According to PET-MAD-S 1.6 (machine-learned potential), L11 AgSbTe$_2$ has a G$_{VRH}$ of 18.57 GPa, a modulus of elasticity (Hill average) of 49.23 GPa, a relative energy E$_{rel}$ (reference: Cmmm structure) of -87.33 meV per atom, a Poisson's ratio from the Hill-averaged bulk and shear moduli of 0.326, an aggregate compressional wave velocity V$_P$ of 3.191 km s⁻¹ and a polycrystalline transverse sound velocity of 1.622 km s⁻¹. When AgSbTe2 (alloy, Fm-3m) is measured, the longitudinal speed of sound is 2.758 km/s (97% dense, ultrasonic pulse-echo) and the transverse speed of sound is 1.629 km/s (97% dense, ultrasonic pulse-echo).
According to EAM (force field), orthorhombic Mo$_3$W$_2$Ta$_3$ (Imm2, No. 44) ((010) biaxial strain, ε = +1%) has a cell volume per atom of 16.7 Å3/atom.
At the DFT-PBEsol level, orthorhombic Ge$_4$SOTe$_2$ (Fmm2, No. 42) shows a mean density of states in a window of roughly ±0.2 eV centred on E$_F$ of 0.025 states/eV per atom.
At the PET-OMat-S (machine-learned potential) level, tetragonal TaV$_4$C$_5$ (I4/m, No. 87) shows a compression modulus of 277 GPa.
According to EAM (force field), monoclinic Al$_5$Pt$_3$ (C2/m, No. 12) (remark: doubtful: it relaxed to a cell whose proportions differ from the given one's by over 8%; without LO-TO splitting) has an ω$_{max}$(Γ) of 319 cm^-1.
According to HSE03, W2CoNiSi2 (R-3m) has a cell volume per atom of 14.5 Å3/atom.
According to SevenNet-0 (machine-learned potential), hexagonal PbAgY (P6$_3$/mmc, No. 194) (remark: doubtful: it relaxed to a cell whose proportions differ from the given one's by over 8%) has a ΔE$_f$ of -0.42 eV/atom.
According to SevenNet-0 (machine-learned potential), rhombohedral BiIn$_2$Au (R3m, No. 160) has an elastic tensor component C$_{44}$ of 5.64 GPa, a Poisson's ratio from the Hill-averaged bulk and shear moduli of 0.443, an aggregate compressional wave velocity V$_P$ of 2.261 km s⁻¹, a polycrystalline transverse sound velocity of 0.726 km s⁻¹ and a Θ$_D$ (elastic) of 81.44 K.
According to hybrid DFT (HSE06), Ta4Co7Ag (R-3m) (-2% uniaxial strain along [1-100]) has a net spin moment of 1.33 Bohr magnetons per atom.
At the LDA+U level, monoclinic ZrGeO$_4$ (Cm, No. 8) shows an electron effective mass m* of 0.60 m0.
At the PET-OMat-S (machine-learned potential) level, La4PtNi2Pd (Pmm2) shows a ΔE$_f$ of -0.65 eV/atom.
At the hybrid DFT (HSE06) level, CdSiP2 (I-42d) (-2.4% uniaxial strain along [110], other dimensions held) shows an electron effective mass m* of 0.32 m0.
According to DFT (LDA), trigonal Bi$_4$InSe$_7$ (P$\bar{3}$m1, No. 164) has a mean density of states in a window of roughly ±0.4 eV centred on E$_F$ of 0.244 states/eV per atom.
According to DFT (r2SCAN), Ti2Ir (Fd-3m) has a mean density of states in a window of roughly ±0.4 eV centred on E$_F$ of 1.113 states/eV per atom.
At the SG4 level, tetragonal In$_3$VTi$_4$ (I4/mmm, No. 139) (+3% [100] uniaxial strain, lateral dimensions fixed) shows a mean density of states in a window of roughly ±0.2 eV centred on E$_F$ of 0.643 states/eV per atom, an E(ε) − E(0) of 9.374 meV per atom and a uniaxial stress (tension positive) of 5.730 GPa.
According to MACE-MPA-0 (machine-learned potential), trigonal In$_3$Ag$_2$Ni (P3m1, No. 156) has a ΔE$_f$ of 0.12 eV/atom.
According to DFT-PBEsol, ScPt7 (Fm-3m) has a computed band gap E$_g$ of 0.00 eV.
At the MACE-MPA-0 (machine-learned potential) level, TiRu2Ni (P4/mmm) (on the lattice of WRu2Ni) shows a compression modulus of 175 GPa.
At the PBE0 level, tetragonal Bi$_2$Ba$_4$S (I4/mmm, No. 139) (pressurized to 3 GPa) shows a computed minimum direct band gap of 1.690 eV.
At the LAK level, A15 Mo$_3$Si (Pm$\bar{3}$n, No. 223) shows a mean density of states in a window of roughly ±0.2 eV centred on E$_F$ of 0.473 states/eV per atom.
According to hybrid DFT (HSE06), Mg3ZnAl2P2N8 (P1) has a computed band gap E$_g$ of 4.60 eV.
According to DFT-PBEsol, tetragonal ZnPd$_4$Co (P4/mmm, No. 123) (pressurized to 6 GPa) has an a-axis lattice constant of 2.728 Å, a c-axis lattice parameter of 10.69 Å, a mass per unit volume of 11.48 g/cm^3, an average nearest-neighbor distance of 2.564 Å, a shortest Co–neighbor distance in the first coordination shell of 2.551 Å and a longest Co–neighbour distance in the first coordination sphere of 2.728 Å.
At the hybrid DFT (HSE06) level, triclinic C$_6$H$_{14}$F$_2$N$_2$O$_{10}$Sn$_2$ (P$\bar{1}$, No. 2) (pressurized to 3 GPa) shows a computed minimum direct band gap of 3.649 eV and a harmonic mean of the directional hole effective masses of 1.945 m0.
According to MACE-MPA-0 (machine-learned potential), tetragonal Mn$_2$PdFeN (P4/mmm, No. 123) has a cell volume per atom of 11.9 Å3/atom.
At the SevenNet-0 (machine-learned potential) level, cubic UNaK$_2$F$_6$ (Fm$\bar{3}$m, No. 225) shows a lowest optical phonon frequency at Γ (imaginary shown as negative) of -93.29 cm^-1.
At the SevenNet-l3i5 (machine-learned potential) level, tetragonal PbCo$_4$Sc$_5$ (P4/mmm, No. 123) shows an elastic tensor component C$_{44}$ of 16.06 GPa, a Poisson's ratio from the Hill-averaged bulk and shear moduli of 0.390, an aggregate compressional wave velocity V$_P$ of 4.589 km s⁻¹, a polycrystalline transverse sound velocity of 1.951 km s⁻¹ and a Θ$_D$ (elastic) of 254.1 K.
At the hybrid DFT (HSE06) level, orthorhombic HfK$_2$Cs$_2$S$_4$ (C222, No. 21) shows a mass per unit volume of 2.598 g/cm^3, an average nearest-neighbor distance of 2.802 Å, an a-axis lattice constant of 7.407 Å, a b-axis length of 14.71 Å, a c-axis lattice parameter of 7.638 Å and a mean distance d$_{avg}$ of the 4 nearest atoms from the K site of 3.115 Å.
At the DFT-PBEsol level, hexagonal KCs$_5$Sb$_2$ (P$\bar{6}$m2, No. 187) shows a cell volume per atom of 50.9 Å3/atom.
According to MACE-MPA-0+D3(BJ) (machine-learned potential), trigonal Sb$_4$TeSe$_3$Cl$_4$ (P3m1, No. 156) ((0001) biaxial strain, ε = -0.8%) has a cell volume per atom of 30.0 Å3/atom.
At the DFT (r2SCAN) level, BaZnSi (P63/mmc) shows an a-axis lattice constant of 4.351 Å, a c-axis lattice parameter of 9.838 Å, a mass per unit volume of 4.753 g/cm^3, an average nearest-neighbor distance of 2.846 Å, a shortest Si–neighbor distance in the first coordination shell of 2.512 Å and a longest Si–neighbour distance in the first coordination sphere of 2.512 Å. In the lab, it shows a = 4.387, c = 9.683 Å (diffraction).
At the r2SCAN+SOC level, tetragonal Pd$_8$Hf (I4/mmm, No. 139) (+3% [001] uniaxial strain) shows a mean density of states in a window of roughly ±0.2 eV centred on E$_F$ of 0.902 states/eV per atom, an E(ε) − E(0) of 4.031 meV per atom and a uniaxial stress (tension positive) of 2.699 GPa.
According to DFT-PBEsol, Rb4Mg2SnSi (Amm2) (on the lattice of Cs4Mg2SnSi) has a G$_{VRH}$ of 5.00 GPa, a modulus of elasticity (Hill average) of 12.62 GPa, a Poisson's ratio from the Hill-averaged bulk and shear moduli of 0.263, an aggregate compressional wave velocity V$_P$ of 2.445 km s⁻¹, a polycrystalline transverse sound velocity of 1.386 km s⁻¹ and a Θ$_D$ (elastic) of 131.1 K.